crystal, symmetry, system, method, remark, atomic volume [Å³/atom], experimental value
Zn2SiO4, I-42d, +0.75% biaxial strain in the (001) plane, DFT-PBE, -, 12, unstrained Zn2SiO4 (R-3): volume = 12.42 Å³/atom (diffraction)
ordered W₀.₂₅Mo₀.₇₅, No. 123, -, EAM (force field), -, 16, -
CsNaSn2Cl6, P4/mmm, -, DFT-PBEsol, -, 33, -
TaTiSi₄, No. 22, -0.8% uniaxial strain parallel to [100], MACE-MPA-0 (machine-learned potential), -, 14, -
cubic BSb, -, -, PBE+D3, -, 18, -
AlScO₃, No. 160, -1% uniaxial strain parallel to [112̄0], rev-vdW-DF2, -, 10, unstrained AlScO3 (Pnma): volume = 9.30 Å³/atom (diffraction)
ordered Ga₀.₅Sc₀.₅N, No. 8, -, PET-MAD-S 1.6 (machine-learned potential), -, 13, -
Ca₃BN₂Br₃, No. 155, (0001)-plane biaxial strain: +1%, PET-MAD-S 1.6 (machine-learned potential), -, 25, -
Sn₄Ag₂HfCa, No. 123, -1% uniaxial strain parallel to [110], DFT-PBEsol, -, 22, -
ordered Sn₀.₂₅Ge₀.₅Si₀.₂₅O₂, No. 65, -, DFT-PBEsol, -, 10, -
paraelectric LiNbO3, R-3c, +3% biaxial strain in the (0001) plane, DFT (LDA), -, 11, unstrained LiNbO3 (R-3c): volume = 10.29 Å³/atom (diffraction)
TiNbSe₃Te, No. 156, (0001)-plane biaxial strain: -1.5%, rev-vdW-DF2, -, 22, -
Mg3Zn5S8, Pm, -, DFT-PBE, -, 22, -
chalcopyrite MgSiN₂, -, -, DFT-PBEsol, -, 11, -
SiZrN₂, No. 123, -, DFT-PBEsol, -, 11, -
Al₂BiLuO₆, No. 225, -, DFT-r2SCAN, -, 10, -
elpasolite AlLiNa₂H₆, -, -, DFT-PBEsol, -, 10, -
TiO₂-II, -, (010)-plane biaxial strain: -2.4%, GFN1-xTB (tight binding), -, 9, "unstrained TiO2 (P42/mnm): volume = 10.39 Å³/atom (300 K, diffraction)"
ordered In₀.₅Ga₀.₅P, No. 156, -, DFT-r2SCAN, -, 23, -
Sn₃C, No. 156, -, DFT-PBEsol, -, 23, -
Al₃Ag, No. 12, (001)-plane biaxial strain: -1.6%, EAM (force field), -, 16, -
ordered Nb₀.₇₅Ta₀.₂₅Si₂, No. 21, -, PET-OMat-S (machine-learned potential), -, 15, -
GaIn₄N₂As₃, No. 160, -, DFT-PBE, -, 23, -
TiEuGe₂, No. 65, -, PBE+U, -, 22, -
AlB7N8, Pmm2, -, r²SCAN+D3(BJ), -, 10, -
GeZr2SiO8, Cmmm, Cmm2 order with 80% unlike pairs, MACE-MPA-0 (machine-learned potential), -, 11, -
ordered Hf₀.₂₅Ti₀.₂₅Zr₀.₅O₂, No. 111, -1% uniaxial strain parallel to [001], DFT (LDA), -, 10, -
Pt₂CoNi, No. 65, (010)-plane biaxial strain: +1%, MACE-MPA-0 (machine-learned potential), -, 14, -
ZrTi2VC4, Pmmm, -1.2% biaxial strain in the (001) plane, DFT-PBE, -, 10, -
ordered Ba₀.₅Ca₀.₅HfO₃, No. 123, -, DFT-PBE, -, 14, -
ordered Sn₀.₅Ge₀.₅S, No. 31, -, rev-vdW-DF2, -, 23, -
ordered Sn₀.₅Si₀.₅C, No. 115, (110)-plane biaxial strain: +3%, PBE+D3, doubtful, 13, -